First-principles data

With HSE06 hybrid DFT, we obtain for ordered Mg0.5Zn0.5O (#115) (-1.5% biaxial strain in the (001) plane) a calculated minimum direct band gap of 3.423 eV. Measurements on Mg0.5Zn0.5O (alloy, P63mc) find a band gap of 4.5 eV (film).

With HISS, we obtain for ZrSnS2Se2 (#8) a calculated minimum direct band gap of 1.354 eV.

Calculations on Ir2SbAsSe2 (#4) (-1.5% uniaxial strain along [001]) with HSE06 hybrid DFT yield a calculated minimum direct band gap of 2.101 eV.

With Hartree-Fock, we obtain for rock-salt SrO (#225) (+2.25% uniaxial strain along [001], other dimensions held) a calculated minimum direct band gap of 12.91 eV. In the lab, unstrained SrO (NaCl structure, Fm-3m) shows a smallest direct gap of 5.79 eV (2 K, at X).

With GGA-PBEsol, we obtain for ordered Sr0.5Ca0.5GeSe2 (#10) (+2.4% biaxial strain in the (001) plane) a calculated minimum direct band gap of 1.188 eV.

Calculations on InB3N4 (#8) with DFT-LDA yield a calculated minimum direct band gap of 0.571 eV.

With HSE06 hybrid DFT, we obtain for BiNbO4 (#36) (+2% biaxial strain in the (001) plane) a calculated minimum direct band gap of 3.819 eV. As measured, unstrained BiNbO4 (P-1) has a band gap of 3.36 eV (powder, diffuse reflectance).

With HSE06 hybrid DFT, we obtain for KLiZnTe2 (#119) a calculated minimum direct band gap of 2.443 eV.

Calculations on AlB2P3 (#156) (on the lattice of AlB2As3) with DFT-LDA yield a calculated minimum direct band gap of 1.330 eV.

With r2SCAN meta-GGA, we obtain for Cd3BeS2Te2 (#156) (at 6 GPa) a calculated minimum direct band gap of 0.581 eV.

Calculations on cubic AlN (#216) (+1.12% shear strain between [110] and [001]) with r2SCAN+D3(BJ) yield a calculated minimum direct band gap of 4.898 eV. Measurements on AlN (F-43m) find a smallest direct gap of 5.93 eV (film, spectroscopic ellipsometry).

With GGA-PBEsol, we obtain for ordered CdSe0.6Te0.4 (#44) (+1.6% biaxial strain in the (010) plane, other dimensions held) a calculated minimum direct band gap of 0.359 eV. In the lab, CdSe0.6Te0.4 (hexagonal, P63mc) shows a band gap of 1.55 eV (film, optical absorption).

Calculations on Sr3S2Se (#164) with GLLB-SC yield a calculated minimum direct band gap of 5.092 eV.

Calculations on Zn3Cd2In2S8 (#22) with HSEsol yield a calculated minimum direct band gap of 2.324 eV.

Calculations on CuCN (#183) (on the lattice of AuCN) with MS-PBEl yield a calculated minimum direct band gap of 1.813 eV.

With HLE16, we obtain for ordered AgZnAl0.5Ga0.5Te3 (#1) (at 3 GPa) a calculated minimum direct band gap of 1.058 eV.

With PBEsol+D3, we obtain for ordered Mg0.25Zn0.75Se0.5S0.25Te0.25 (#8) a calculated minimum direct band gap of 1.119 eV.

Calculations on RaSnF6 (#148) (at 6 GPa) with r2SCAN meta-GGA yield a calculated minimum direct band gap of 6.464 eV.

Calculations on BaAg2F8 (#97) with N12-SX yield a calculated minimum direct band gap of 4.067 eV.

Calculations on SrCa5As3At3 (#8) (at 6 GPa) with WC yield a calculated minimum direct band gap of 1.468 eV.

Calculations on Pb4SnS4Se (#166) (+2% biaxial strain in the (0001) plane) with r2SCAN meta-GGA yield a calculated minimum direct band gap of 0.471 eV.

Calculations on SiO2 (I-42d) (+1% uniaxial strain along [110]) with HISS yield a calculated minimum direct band gap of 8.487 eV. Experimentally, unstrained SiO2 (P42/mnm) has an optical gap of 8.75 eV (single crystal, 290 K, optical absorption threshold).

With GW (G₀W₀@r2SCAN), we obtain for YSc2InN4 (#99) (+1.5% biaxial strain in the (001) plane) a calculated minimum direct band gap of 1.431 eV.

With AK13, we obtain for Al6GaP4As3 (#160) a calculated minimum direct band gap of 2.582 eV.

Calculations on AgAuAl2O4 (#187) (+2% uniaxial strain along [0001]) with r2SCAN+D3(BJ) yield a calculated minimum direct band gap of 2.273 eV.

With DD-RSH-CAM+SOC, we obtain for Ag2O3 (#43) a calculated minimum direct band gap of 2.469 eV.

Calculations on ordered Ba1.5Sr0.5Ag2Se3 (#8) (-0.5% biaxial strain in the (100) plane) with r2SCAN meta-GGA yield a calculated minimum direct band gap of 1.514 eV.

With r2SCAN meta-GGA, we obtain for GeSb4STe6 (#164) a calculated minimum direct band gap of 0.362 eV.

With HSE06 hybrid DFT, we obtain for wurtzite BeO (P63mc) (+2% biaxial strain in the (10-10) plane) a calculated minimum direct band gap of 9.156 eV. As measured, unstrained BeO (P63mc) has a band gap of 10.6 eV.

Calculations on hexagonal CsMgCl3 (P63/mmc) with HSE06 hybrid DFT yield a calculated minimum direct band gap of 6.595 eV. When it is measured, the band gap is 8.5 eV.

With AM05, we obtain for Ga2Se2Te (#109) (-1% uniaxial strain along [001]) a calculated minimum direct band gap of 1.775 eV.

Calculations on BaTiO3 (#38) (+3.38% shear strain between [100] and [001]) with HLE17 yield a calculated minimum direct band gap of 2.968 eV. As measured, unstrained BaTiO3 (tetragonal, P4mm) has a smallest direct gap of 3.13 eV (single crystal, 298 K, from k^2 extrapolation, optical absorption edge).